DFT results

Formula, Space group, System, Functional, Remark, Result, expt.
AsCNb2 MAX phase, -, -, HSEsol, -, B0 241 GPa, "bulk modulus = 224 GPa (295 K, synchrotron X-ray diffraction in a diamond anvil cell to 41 GPa)"
rutile SnO2, P42/mnm, -, BLYP, the highest of several in any direction, longitudinal optical phonon frequency at the Γ point 651 1/cm, -
alpha-BW, -, -, revTPSS, -, B0 367 GPa, "bulk modulus = 381 GPa (powder, radial X-ray diffraction in a diamond anvil cell to 36 GPa)"
Ag2Sc, I4/mmm, at the r²SCAN equilibrium geometry, RPA, -, cohesive energy per atom 3.43 eV/atom, -
BiMnO3, C2/c, -, PBE+U, the highest polar mode's, transverse optical phonon frequency at the Γ point 555 1/cm, -
hedenbergite (CaFeO6Si2), -, -, r2SCAN+D4, -, volume per atom 11.1 Å3/atom, volume = 11.27 Å³/atom (diffraction)
paraelectric ISSb, -, -, revPBE, it relaxed far from the starting structure, formation energy from the elements -0.31 eV/atom, ISSb (phase not stated): formation enthalpy = -25.4 kcal/mol (vapour pressure measurement)
sulvanite Cu3NbSe4, P-43m, -, r2SCAN-L, -, volume per atom 22.9 Å3/atom, -
CsLu7Se11, Cmce, -, MS2, -, lattice constant a 15.885 Å; lattice constant b 13.817 Å; c lattice constant 19.473 Å, "a = 15.849, b = 13.858, c = 19.509 Å (293 K, diffraction, on the paper's own axes)"
Heusler AlNi2Zr, -, -, r2SCAN-L, -, m_spin(Ni) 0.00 Bohr magnetons, -
triclinic CuO4W, -, -, revPBE+D3, -, formation energy from the elements -1.43 eV/atom, formation enthalpy = -1105 kJ/mol (298 K)
orthorhombic perovskite AlO3Sc, -, -, PBEsol, -, C33 390 GPa; C44 117 GPa; C66 157 GPa, -